DFT results

At the DFT-r2SCAN level, SnAuTb<sub>3</sub>S<sub>7</sub> (P6<sub>3</sub>) shows a cell volume per atom of 21.9 Å³/atom. According to DFT-HSE06, AuScGeTe3 (R3m) has a computed band gap E<sub>g</sub> of 0.57 eV. According to DFT-r2SCAN, Bi<sub>2</sub>InLa (Cmcm) has a cell volume per atom of 33.1 Å³/atom. At the DFT-r2SCAN level, Sc<sub>3</sub>As<sub>2</sub>Te (P-3m1) shows a r2SCAN resistivity of a square wire of width 8 nm at 300 K of 37.2 micro-ohm cm. At the PET-OMAD, quasi-harmonic to first order (on a structure that the potential relaxed and DFT didn't) level, NbP2 (C2/m) shows a MLIP-predicted CLTE at T = 300 K, averaged over the three axes of 5.1 ×10⁻⁶ K⁻¹, an average coefficient of linear thermal expansion between 300 and 1000 K from a machine-learned interatomic potential of 5.8 ×10⁻⁶ K⁻¹ and a Grüneisen parameter γ at 300 K (MLIP) of 0.95. According to anisotropic Eliashberg theory in PBEsol, SnInRh (F-43m) has a critical temperature within the anisotropic Migdal–Eliashberg formalism of 1.2 K. According to G0W0 with spin-orbit coupling, BiPO<sub>4</sub> (C2/c) has a computed band gap E<sub>g</sub> of 4.76 eV. When BiPO4 (P21/c) is measured, the band gap is 3.92 eV (powder, diffuse reflectance). At the DFT-r2SCAN level, CuZn4P3 (Cm) shows a cell volume per atom of 16.9 Å³/atom. At the PBEsol with the coupling to phonons level, Al<sub>4</sub>CuPt (P4/mmm) shows a linear specific heat coefficient of 6.56 mJ/(mol K²). At the DFT-r2SCAN level, vacancy-ordered double perovskite PtCs<sub>2</sub>Cl<sub>6</sub> shows a net magnetization of 0.00 μB per atom. According to DFT-r2SCAN, Al<sub>2</sub>BeCaSi (I4mm) has a cell volume per atom of 17.3 Å³/atom. At the r2SCAN+rVV10 level, Lu2Ir2Ge (Immm) shows a cell volume per atom of 18.9 Å³/atom. At the strained cells' stresses (r2SCAN+rVV10) level, ZrSe<sub>2</sub> (P-3m1) shows a P-wave modulus M as provided to AMSET of 66 GPa. According to DFT-r2SCAN, TaSn<sub>2</sub>GaO<sub>8</sub> (P2) has a net magnetization of 0.00 μB per atom. According to r2SCAN+rVV10, Pb<sub>2</sub>BaI<sub>6</sub> (P-31m) (remark: without LO-TO splitting) has a top zone-centre optical mode of 113 cm⁻¹. At the r2SCAN+rVV10 level, Ga<sub>2</sub>I<sub>3</sub> (R-3) shows a D<sub>calc</sub> of 4.62 g/cm3, an energy relative to the most stable decomposition products of 13 meV/atom and a crystal binding energy relative to isolated atoms of 2.52 eV per atom.